[PBEsol] L12 MnPt3 (Pm-3m): lattice parameter a = 3.873 angstrom, calculated density = 18.30 g/cm3, ⟨d_NN⟩ = 2.739 angstrom [experimental value: a = 3.89 Å]
[PBEsol] wurtzite BN: shear modulus (VRH average) = 389.6 GPa, Hill Young's modulus E_H = 875.0 GPa, single-crystal elastic constant C11 = 951.1 GPa, single-crystal elastic constant C12 = 139.9 GPa, single-crystal elastic constant C13 = 62.21 GPa [experimental value: BN (phase not stated): Young's modulus 82.7 GPa (ceramic, 294 K, 0 to 5% porosity); BN (zincblende, F-43m): shear modulus 399 GPa (single crystal, Brillouin scattering)]
[LDA] RuPt2NiSi2 (R-3m): mean atomic volume = 14 Å³ per atom
[LDA] VWS3Se (P3m1) (remark: doubtful: it includes the strain energy of another functional's geometry): E_f = -1.0 eV per atom
[GW (G0W0 from PBE)] BaClBr (P4/nmm) (remark: doubtful: differences from other cells or methods may come from unequal k-meshes, smearings or other settings): theoretical E_gap = 6.6 eV
[PBE] cubic SrTiO3 (Pm-3m), -1% biaxial strain in the (001) plane: mean atomic volume = 12 Å³ per atom [experimental value: unstrained SrTiO3 (Pm-3m): volume 11.91 Å³/atom (diffraction)]
[SevenNet-0 (machine-learned potential)] TaNb2C3 (Immm), (001) in-plane biaxial strain of +1%: E_strained − E_unstrained = 3.288 meV atom⁻¹, average in-plane stress (tensile positive) = 4.593 GPa
[PBE] NaVO2 (C2/m): average distance from the V site to its 6 nearest neighbors = 2.047 angstrom
[PBEsol] InGa2N2Sb (Imm2): mean atomic volume = 17 Å³ per atom
[PBEsol] Ga2AlP3 (P3m1): single-crystal elastic constant C13 = 42.32 GPa, single-crystal elastic constant C33 = 171.4 GPa, single-crystal elastic constant C44 = 44.40 GPa
[PET-OMat-S+D3(BJ) (machine-learned potential)] ordered H2Mg0.5Zn0.5O2 (C2/m), uniaxially strained by +1.5% along [010], zero transverse strain: E_strained − E_unstrained = 0.873 meV atom⁻¹, uniaxial stress σ (positive in tension) = 2.282 GPa
[PET-OMat-S+D3(BJ) (machine-learned potential)] InAlSb2 (R3m): bulk modulus K = 45 GPa
[PBE] CsMo2N6 (Fd-3m), P = 7.5 GPa: mean atomic volume = 16 Å³ per atom
[HSE06@PBE] ordered In0.5Al0.25Ga0.25N (Cm), (100) in-plane biaxial strain of -1%: theoretical E_gap = 2.0 eV
[PBE] ordered Si0.25Ge0.75 (P-4m2), (001) in-plane biaxial strain of +2.4%: lowest ω_opt(Γ) (< 0 if imaginary) = 85.95 1/cm
[r2SCAN] In4B4As3Sb5 (Pmm2), uniaxial [100] strain of +1.5%: lattice parameter a = 4.027 angstrom, b = 3.967 angstrom, c-axis length = 24.02 angstrom, calculated density = 5.782 g/cm3, ⟨d_NN⟩ = 2.400 angstrom, min. Sb–1NN distance = 2.338 angstrom
[SCAN] beta-Zr: mean atomic volume = 23 Å³ per atom [experimental value: volume 23.72 Å³/atom (diffraction)]
[PBE] Ti2CdPb (Pmmm), (001) in-plane biaxial strain of -1.5%: theoretical E_gap = 0.0 eV
[PBE+D3(BJ)] ordered In0.75Ga0.25Se (P3m1), uniaxial [1-100] strain of -0.5%: lattice parameter a = 3.949 angstrom, c-axis length = 16.62 angstrom, calculated density = 5.385 g/cm3, ⟨d_NN⟩ = 2.613 angstrom, min. In–1NN distance = 2.626 angstrom, d_max from In to its first coordination shell = 2.789 angstrom
[MACE-MPA-0 (machine-learned potential)] Ta2CS (Amm2), +2.4% biaxial strain in the (001) plane: mean atomic volume = 15 Å³ per atom
[PBE] Sr2ZrRuO6 (I4/m), uniaxial [100] strain of +1.5%: electronic density of states near the Fermi level (within about 0.2 eV) = 0.273 states/eV per atom, spin polarization ratio near the Fermi energy = -99.05 %, maximum spin magnetic moment on a single atom = 1.092 Bohr magnetons, E_strained − E_unstrained = 1.627 meV atom⁻¹, uniaxial stress σ (positive in tension) = 2.668 GPa
[PBE] La2ScAlO6 (P4/mmm): effective mass of electrons = 0.65 m₀
[r2SCAN] cubic perovskite CsCdF3 (Pm-3m), +3% equibiaxial strain in (111), other strain components zero: effective mass of electrons = 0.43 m₀
[HSE06@PBE] RbAgO (I4/mmm): theoretical minimum direct band gap = 2.980 eV
[PBEsol] LiTi2O4 spinel, (001) in-plane biaxial strain of -0.75%: calculated density = 3.820 g/cm3, ⟨d_NN⟩ = 1.981 angstrom, min. Li–1NN distance = 1.978 angstrom, d_max from Li to its first coordination shell = 1.978 angstrom, lattice strain perpendicular to the (001) planes = 0.761 %
[r2SCAN] cubic BaFeO3 (Pm-3m): mean atomic volume = 12 Å³ per atom [experimental value: BaFeO3 (R3m): volume 13.08 Å³/atom (293 K, diffraction)]
[PBEsol] PbCdS2 (P3m1), P = 1 GPa: mean atomic volume = 28 Å³ per atom
[PET-OMAD-S (machine-learned potential)] InSe, isolated sheet, under an in-plane biaxial strain of -1.5%: E_strained − E_unstrained = 3.370 meV atom⁻¹, average in-plane stress σ_2D (+ tensile, − compressive) = -1.066 N/m
[LAK] CePtGa3 (I-4m2): maximum spin magnetic moment on a single atom = 0.910 Bohr magnetons
[LDA] Li16Nb2N8O (R-3), (11-20) in-plane biaxial strain of +1.5%: theoretical minimum direct band gap = 3.433 eV
[rigid-ion Morse (force field)] SnGeO4 (Cmmm) (remark: without LO-TO splitting): top zone-centre optical mode = 917 1/cm
[PBEsol] FeCoO2 (P2/m), (100) in-plane biaxial strain of -1.5%: net magnetization = 0.0 μB/atom